DFT results

Within DFT (PBE), Al1 Ni1 Zr1 [P-62m] (biaxially strained by -1% in the (11-20) plane) is found to have a density of states within about 0.2 eV of the Fermi level of 0.526 states/eV per atom, an energy relative to the unstrained cell of 2.200 meV/atom and a mean in-plane stress, positive in tension of -2.333 GPa.
Within r2SCAN meta-GGA, Rh2 Sn1 V1 [I4/mmm] (under biaxial strain of +1% in the (001) plane, other dimensions fixed) is found to have a density of states within about 0.2 eV of the Fermi level of 0.684 states/eV per atom, a mean Fermi velocity of 3.147 10⁵ m/s, a spin polarisation near the Fermi level of 59.41 %, a largest spin moment on one atom of 1.774 μB, an energy relative to the unstrained cell of 3.553 meV/atom and a mean in-plane stress, positive in tension of 3.798 GPa.
As1 Si1 Zr2 [Pmn21] was studied in DFT (PBEsol), where its density of states within about 0.2 eV of the Fermi level equals 0.441 states/eV per atom.
Ag3Cu3Sb2 [Pmm2] was studied in DFT (PBE), where its density of states within about 0.2 eV of the Fermi level equals 0.283 states/eV per atom.
Hf1 Ti1 W4 [F-43m] was studied in DFT (PBEsol), where its density of states within about 0.2 eV of the Fermi level equals 0.431 states/eV per atom.
Within DFT (PBE), Pd1 Pt3 Si4 [Pm] (-2% uniaxial deformation along [100]) is found to have a density of states within about 0.2 eV of the Fermi level of 0.243 states/eV per atom, an energy relative to the unstrained cell of 3.829 meV/atom and a uniaxial stress, positive in tension of -3.986 GPa.
In2 S1 [Pn-3m] was studied in DFT (PBEsol), where its density of states within about 0.2 eV of the Fermi level equals 1.292 states/eV per atom.
Within DFT (PBEsol), Ni2 Sr1 Ti1 Zn1 [Amm2] (under biaxial strain of +2% in the (001) plane, other dimensions fixed) is found to have a density of states within about 0.2 eV of the Fermi level of 0.896 states/eV per atom, an energy relative to the unstrained cell of 4.202 meV/atom and a mean in-plane stress, positive in tension of 2.052 GPa.
Within DFT (PBEsol), Ge2 Ti1 Zr1 [Pmma] (shear strain of +1.5% between the [010] and [001] directions) is found to have a density of states within about 0.2 eV of the Fermi level of 0.494 states/eV per atom, an energy relative to the unstrained cell of 0.487 meV/atom and a shear stress of 0.515 GPa.
PtAl [R-3m] was studied in TPSS, where its density of states within about 0.2 eV of the Fermi level equals 0.270 states/eV per atom, its mean Fermi velocity equals 9.733 10⁵ m/s and its energy relative to the P213 structure equals 251.3 meV/atom.
In3 Lu1 [Pm-3m] was studied in DFT (PBE) (remark: doubtful), where its density of states within about 0.2 eV of the Fermi level equals 0.413 states/eV per atom.
Within DFT-LDA, HFeO2 [Pmn21] is found to have a density of states within about 0.2 eV of the Fermi level of 0.504 states/eV per atom, a spin polarisation near the Fermi level of -99.35 % and a largest spin moment on one atom of 0.908 μB. In experiments on HFeO2 (Pnma), the ordered moment is 4.45 μB (for Fe, at 15 K, by neutron diffraction, on a powder).
Within DFT (PBEsol), SrCaZn4Bi4 [P2/m] (remark: doubtful) is found to have a density of states within about 0.2 eV of the Fermi level of 0.064 states/eV per atom.
LiPd2Ga [Fm-3m] (on the lattice of LiPd2Sn) was studied in r2SCAN meta-GGA, where its density of states within about 0.2 eV of the Fermi level equals 0.462 states/eV per atom and its mean Fermi velocity equals 6.510 10⁵ m/s.
Within LAK, N2 Ta1 Zr1 [P-3m1] is found to have a density of states within about 0.2 eV of the Fermi level of 0.378 states/eV per atom and a mean Fermi velocity of 5.254 10⁵ m/s.
Cu4 Rb1 S3 [P4/mmm] (shear strain of +3.6% between the [110] and [001] directions) was studied in PBE+D3, where its density of states within about 0.2 eV of the Fermi level equals 0.473 states/eV per atom, its energy relative to the unstrained cell equals 1.692 meV/atom and its shear stress equals 0.849 GPa.
Within rSCAN, TaNb3Si3Ge [Pm] (remark: doubtful: the cells may differ in a second way, such as a distortion that only some of them made, so their differences needn't come from the stated change) is found to have a density of states within about 0.2 eV of the Fermi level of 0.416 states/eV per atom.
Al1 Cu2 Pt1 [R-3m] (using the NiCu2Al cell parameters) was studied in WC, where its density of states within about 0.2 eV of the Fermi level equals 0.355 states/eV per atom and its mean Fermi velocity equals 6.818 10⁵ m/s.
Co2 Fe1 Ni1 [P4/mmm] (-2% uniaxial deformation along [100]) was studied in RPBE, where its density of states within about 0.2 eV of the Fermi level equals 0.843 states/eV per atom, its spin polarisation near the Fermi level equals -57.57 % and its largest spin moment on one atom equals 2.535 μB.
Cr2 Cu1 Ga1 Se6 [R3] (-0.5% uniaxial deformation along [0001]) was studied in DFT (PBE), where its density of states within about 0.2 eV of the Fermi level equals 0.349 states/eV per atom, its spin polarisation near the Fermi level equals 52.79 % and its largest spin moment on one atom equals 2.757 μB.
Within DFT-LDA, Hf1 Li2 Ta1 [Pmm2] is found to have a density of states within about 0.2 eV of the Fermi level of 0.618 states/eV per atom and a mean Fermi velocity of 4.545 10⁵ m/s.
Within DFT (PBEsol), zinc-blende TcN is found to have a density of states within about 0.2 eV of the Fermi level of 0.635 states/eV per atom and a mean Fermi velocity of 2.476 10⁵ m/s.
Within DFT (PBE), Co1 Fe1 Ni2 [Pmma] is found to have a density of states within about 0.2 eV of the Fermi level of 0.695 states/eV per atom, a spin polarisation near the Fermi level of -51.63 % and a largest spin moment on one atom of 2.725 μB.
Within DFT (PBE), Al5 Co1 Ni3 Ru1 [Amm2] (+1.5% uniaxial deformation along [010]) is found to have a density of states within about 0.2 eV of the Fermi level of 0.470 states/eV per atom, a spin polarisation near the Fermi level of -6.68 %, a largest spin moment on one atom of 0.621 μB, an energy relative to the unstrained cell of 2.050 meV/atom and a uniaxial stress, positive in tension of 3.610 GPa.
Within DFT (PBEsol), bcc Fe [Im-3m] is found to have a density of states within about 0.2 eV of the Fermi level of 0.973 states/eV per atom, a mean Fermi velocity of 3.941 10⁵ m/s, a spin polarisation near the Fermi level of 46.61 % and a largest spin moment on one atom of 2.243 μB. Measurements on it find an ordered moment of 2.175 μB (α, for Fe, 300 K, spin moment).
Within r2SCAN meta-GGA, Cd1 Hg1 O2 [P4/mmm] is found to have a density of states within about 0.2 eV of the Fermi level of 0.138 states/eV per atom.
Within WC, MgCu2-type ScFe2 is found to have a density of states within about 0.2 eV of the Fermi level of 0.724 states/eV per atom, a spin polarisation near the Fermi level of 16.04 % and a largest spin moment on one atom of 1.547 μB.
Within DFT-LDA, SrAu5 [P6/mmm] (-0.75% uniaxial strain along [0001]) is found to have a density of states within about 0.2 eV of the Fermi level of 0.330 states/eV per atom, an energy relative to the unstrained cell of 0.890 meV/atom and a uniaxial stress, positive in tension of -1.178 GPa.
C5 Ta1 V4 [I4/mmm] was studied in DFT-LDA, where its density of states within about 0.2 eV of the Fermi level equals 0.530 states/eV per atom.
zinc-blende SnGe (at 4 gigapascals) was studied in DFT-LDA, where its density of states within about 0.2 eV of the Fermi level equals 0.031 states/eV per atom.
A sheet of MoReSe4 was studied in SCAN, where its density of states within about 0.2 eV of the Fermi level equals 0.441 states/eV per atom.
Ca2 Cl5 Hf2 Sn1 [Immm] was studied in DFT (PBE), where its density of states within about 0.2 eV of the Fermi level equals 0.318 states/eV per atom.